CrSbS3 (Pnma): theory against experiment

Band gap. In the lab it is 0.9 eV (resistivity against temperature). Calculations give 1.07 eV with r2SCAN+rVV10, 0.89 eV with PBE, 1.71 eV with HSE06, 1.30 eV with mBEEF, 0.54 eV with LDA, 2.04 eV with HSE12, 0.30 eV with PBEsol, 1.26 eV with PBEsol+DMFT and 1.14 eV with r2SCAN.